r2SCAN gives hcp aluminium (P6_3/mmc, No. 194) a cell volume per atom of 16.0 Å^3/atom. In the lab, Al (Fm-3m) shows a volume of 16.60 Å³/atom (diffraction).